| Formula | Space group | Case | Functional | Remark | Result | expt. |
|---|---|---|---|---|---|---|
| Ni2B | I4/mcm | (101) surface, 8.0 Å film | PET-OMat-S (machine-learned potential) | - | surface energy 2.27 J/m2 | - |
| AuLa₄LiO₈ | Cmmm | Ba_La (site 2 of 2), site fraction 1/8 | MS2 | doubtful | net spin magnetization integrated over the cell 0.995 μ_B | - |
| AuIn4 | C2/m | - | rSCAN | - | density of states within about 0.2 eV of the Fermi energy 0.373 states/eV per atom | - |
| lanthanum nickel borocarbide | I4/mmm | - | DFT-PBE | - | density of states within about 0.2 eV of the Fermi energy 0.385 states/eV per atom | - |
| thallium monoselenide | I4/mcm | (101) slab, 7.8 Å thick film | HSE03 | doubtful: the cells may differ in a second way, such as a distortion that only some of them made, so their differences needn't come from the stated change | theoretical minimum direct band gap 1.219 eV | bulk TlSe (I4/mcm): smallest direct gap = 0.99 eV (in the basal plane, polarised optical measurement) |
| La2ScInO6 | P21/c | (010) surface, 8.8 Å film | WC | doubtful: it includes the strain energy of another functional's geometry | surface energy 1.21 J/m2 | - |
| ordered In₀.₅Ga₀.₅Sb | P3m1 | (112̄0) slab, 9.1 Å thick film | HSEsol | - | theoretical minimum direct band gap 1.507 eV | bulk In0.5Ga0.5Sb (alloy, F-43m): band gap = 0.43 eV |
| trigonal tellurium | P3₂21 | (101̄1) slab, 11.6 Å thick film | DFT (LDA) | - | theoretical VBM–CBM gap 0.00 eV | bulk Te (hexagonal, P3121): band gap = 0.34 eV |
| Si₄TiV | F222 | - | PET-MAD-S 1.6 (machine-learned potential) | - | isotropic shear modulus μ (Hill approximation) 130.8 GPa; Hill Young's modulus E_H 305.2 GPa | - |
| Cu2Sb-type diiron arsenide | - | (100) slab, 7.3 Å thick film | DFT-PBE | - | surface energy 1.34 J/m2 | - |
| Zn2STe | R3m | Cl substituting for S, 1 in 7 | DFT-PBE | - | lattice constant a 4.184 Å; unit cell dimension c 20.09 Å; average distance from the dopant site to its 4 nearest neighbors 2.785 Å; relative change in volume per atom 3.226 % | - |
| 3R-calcium disilicide | - | (112̄0) slab, 7.6 Å thick film | WC | - | density of states within about 0.2 eV of the Fermi energy 0.597 states/eV per atom | - |
| ordered Si₀.₅Ge₀.₅O₂ | P2₁/c | - | rigid-ion Morse (force field) | - | atomic volume 8.9 Å³ per atom | - |
| Al₅AsGaP₅ | Pmm2 | - | DFT-PBE | - | harmonic mean of the directional hole effective masses 0.333 mₑ; isotropic shear modulus μ (Hill approximation) 46.56 GPa; Hill Young's modulus E_H 116.8 GPa; highest Gamma-point phonon wavenumber of the calculated cell 442.7 1/cm; mixing enthalpy with respect to Pmm2 GaAl₅As₆ and Pmm2 GaAl₅P₆ 5.299 meV/atom; Hill-averaged Poisson ratio 0.254 | - |
| ordered Cd₀.₅Zn₀.₅Se | P3m1 | (112̄0) slab, 4.1 Å thick film | DFT (LDA) | - | electron affinity (EA) 3.79 eV | - |
| ordered Ge₂.₅Sn₀.₅N₄ | Pm | Va_N× (site 4 of 8), cell size N_atoms = 28 | DFT-r2SCAN | doubtful: the moment doesn't fit the electron count, so bands are partly filled on this k-mesh | net spin magnetization integrated over the cell 0.544 μ_B; highest spin magnetic moment among all atomic sites 0.036 μ_B | - |
| Cd2HgF6 | P-3m1 | Cu substituting for Cd, 1 in 8 | DFT-r2SCAN | - | theoretical widest DOS gap near the Fermi level E_F 1.428 eV; theoretical highest occupied to lowest unoccupied eigenvalue gap 1.428 eV | - |
| CsHgSSbSe₂ | Cmc2₁ | - | DFT (LDA) | - | enthalpy of formation -0.56 eV/atom | - |
| BiSbTe₃ | R3m | - | SevenNet-l3i5+D3(BJ) (machine-learned potential) | - | atomic volume 32.5 Å³ per atom | - |
| HfNTi | Pmn2₁ | - | DFT-PBEsol | - | atomic volume 13.6 Å³ per atom | - |
| ordered Ba₀.₅Sr₀.₅TiO₃ | Amm2 | N_O (site 3 of 3), 8.33% N doping | PBE0 | - | theoretical widest DOS gap near the Fermi level E_F 1.681 eV; net spin magnetization integrated over the cell 1 μ_B; highest spin magnetic moment among all atomic sites 0.579 μ_B | Ba0.5Sr0.5TiO3 (alloy, Pm-3m): optical gap = 3.05 eV (film, spin-coated at 5500 rpm on Si(100), annealed 850 C, reflectance Tauc plot) |
| Mg3Zn2O5 | C2/m | neutral Zn vacancy, 30-atom cell | DFT-PBEsol | - | net spin magnetization integrated over the cell 1.998 μ_B; highest spin magnetic moment among all atomic sites 0.208 μ_B | - |
| BrClTi | P4/nmm | (100) slab, 4.6 Å thick film | DFT-PBE | - | highest spin magnetic moment among all atomic sites 1.464 μ_B | - |
| palladium diselenide | Pa3̄ | Va_Pd×, cell size N_atoms = 24 | DFT-PBE | - | density of states within about 0.4 eV of the Fermi energy 0.565 states/eV per atom | - |